Formula & Space group & Case & experimental value & Functional & Remark & Result \\
\hline
V2InGe & P4/mmm & - & - & GGA-PBEsol & - & power reflection coefficient at 589 nm 58.24 %; refractive index at a wavelength of 589 nm 3.175; k (589 nm) 3.603; refractive index at a wavelength of 193 nm 1.224; k (193 nm) 2.832 \\
PbGe3Te4 & Pm, monoclinic & - & - & r2SCAN-L & doubtful: the cells may differ in a second way, such as a distortion that only some of them made, so their differences needn't come from the stated change & computed bandgap 0.69 eV \\
C4H12Si & Pnma, orthorhombic & - & - & rVV10 & - & mean atomic volume 9.0 Å3/atom \\
Sc2Co3Al & P63/mmc & on the lattice of Sc2Co3In & - & WC & - & magnetic moment 0.49 μ_B/atom \\
PtCoRuNb & Pmmm, orthorhombic & (001) in-plane biaxial strain of -1.5% & - & r²SCAN & - & mean atomic volume 13.7 Å3/atom \\
tetragonal InTlSe2 & I4/mcm, tetragonal & - & volume 27.77 Å³/atom (diffraction) & LDA & - & mean atomic volume 26.5 Å3/atom \\
Pt3Ir & P4/nmm, tetragonal & - & - & r²SCAN & doubtful: it includes the strain energy of another functional's geometry & heat of formation 0.02 eV atom⁻¹ \\
Zn2Cd5Se3Te4 & R3m, rhombohedral & - & - & Stillinger-Weber (force field) & - & frequency of the lowest Γ-point optical mode (negative values denote imaginary frequencies) 24.75 cm^-1 \\
Ga2Pt3Mg3 & Immm, orthorhombic & - & - & r²SCAN & - & mean atomic volume 15.5 Å3/atom \\
SnSe & R-3m, rhombohedral & - & SnSe (orthorhombic layered Pmcn, Pnma): smallest direct gap 1.05 eV (300 K, polarised white-light reflection/transmission) & HISS & - & computed E_g^dir 0.334 eV \\
AlB2-type VB2 & P6/mmm & -1.6% biaxial strain in the (0001) plane & - & r²SCAN & - & density of electronic states g(E) within roughly 0.2 eV on either side of the Fermi level 0.383 states/eV per atom; Fermi-surface average of v_F 5.116 10⁵ m/s; strain energy per atom 10.08 meV/atom; mean in-plane stress (negative in compression) -13.28 GPa \\
Pt2Co & Immm, orthorhombic & moments alternating up-down-up-down & - & GGA-PBEsol & - & magnetic moment 0.00 μ_B/atom \\
Mo3VS7Se & P3m1, trigonal & - & - & r²SCAN & doubtful: it includes the strain energy of another functional's geometry & heat of formation -0.98 eV atom⁻¹ \\
K2TeO2F4 & I4/m, tetragonal & - & - & r²SCAN & - & mean atomic volume 16.9 Å3/atom \\
Ba4Zr3S10 & I4/mmm & -1.5% uniaxial strain along [110] & - & CHGNet 0.3.0 (machine-learned potential) & - & mean atomic volume 26.8 Å3/atom \\
Hg2PbSTe2 & Imm2, orthorhombic & in the unit cell of PbCd2STe2 & - & GW (G0W0@r2SCAN) & - & computed bandgap 1.13 eV \\
Cr2Sr3O8 & R-3m, rhombohedral & +1.5% strain applied along the [0001] axis & unstrained Cr2Sr3O8 (monoclinic, orbitally ordered, C2/c): saturation moment per atom 0.1515 μB (single crystal, in a saturating field, 1.5 K, pulsed high-field magnetisation) & GGA-PBEsol & - & magnetic moment 0.15 μ_B/atom \\
C5H5BO4 & P2_1/c, monoclinic & (001) in-plane biaxial strain of +2.4% & - & r2SCAN+D3(BJ)-ATM & - & direction-averaged hole mass m_h (harmonic mean) 2.667 m_e; strain energy per atom 0.949 meV/atom; mean in-plane stress (negative in compression) 0.612 GPa \\
LaB6 & Pm-3m & - & formation enthalpy -400.4 kJ/mol (298 K, solution calorimetry in Pt) & rSCAN & doubtful: it includes the strain energy of another functional's geometry & heat of formation -0.62 eV atom⁻¹ \\
2H-PbI2 & P-3m1 & - & - & r2SCAN+rVV10 & - & frequency of the lowest Γ-point optical mode (negative values denote imaginary frequencies) 59.24 cm^-1 \\
ordered GeS0.25Te0.75 & R3m, rhombohedral & (0001) in-plane biaxial strain of +0.5% & - & SevenNet-0 (machine-learned potential) & - & mean atomic volume 27.8 Å3/atom \\
InCr3 & Pm-3n, cubic & - & - & GGA-PBEsol & - & frequency of the lowest Γ-point optical mode (negative values denote imaginary frequencies) 74.41 cm^-1 \\
Fe2HfSr3O9 & P4/mmm, tetragonal & - & - & r²SCAN & - & density of electronic states g(E) within roughly 0.4 eV on either side of the Fermi level 0.114 states/eV per atom; spin polarization near the Fermi level 42.01 %; largest local magnetic moment (spin contribution) 3.439 Bohr magnetons \\
L12 TiPd3 & Pm-3m & -3% biaxial strain in the (111) plane & - & HSE & - & density of electronic states g(E) within roughly 0.2 eV on either side of the Fermi level 0.263 states/eV per atom; Fermi-surface average of v_F 3.846 10⁵ m/s \\
Mg5Eu & P6/mmm, hexagonal & - & - & SevenNet-l3i5 (machine-learned potential) & - & G_VRH 15.09 GPa; Young's modulus (Voigt–Reuss–Hill average) 38.93 GPa; elastic stiffness c11 48.32 GPa; elastic stiffness c12 21.50 GPa; elastic stiffness c13 20.14 GPa; elastic stiffness c33 58.86 GPa \\
In2Cu2Se2TeS & P1, triclinic & - & - & PET-OMAD-S (machine-learned potential) & without LO-TO splitting & highest-frequency Γ mode without LO–TO splitting 288 cm^-1 \\
HfZr7 & Immm & - & - & GGA-PBEsol & - & mean atomic volume 22.2 Å3/atom \\
PdPtRhCr & P4mm, tetragonal & - & - & GGA-PBEsol & - & density of electronic states g(E) within roughly 0.4 eV on either side of the Fermi level 0.993 states/eV per atom; largest local magnetic moment (spin contribution) 1.525 Bohr magnetons \\
Hf2ZrVMn2Si4 & Cm & +2.4% uniaxial strain along [010] & - & HSE & - & mean atomic volume 15.3 Å3/atom \\
Mn3CP & Cmcm, orthorhombic & - & - & SevenNet-l3i5 (machine-learned potential) & doubtful: it relaxed to a cell whose proportions differ from the given one's by over 8% & heat of formation -0.35 eV atom⁻¹ \\
Cr2IrPO8 & Cmmm, orthorhombic & - & - & GGA-PBEsol & - & computed bandgap 0.00 eV \\
Hf2MgB6 & P6/mmm, hexagonal & in the unit cell of MgNb2B6 & - & HSE03 & - & computed bandgap 0.00 eV \\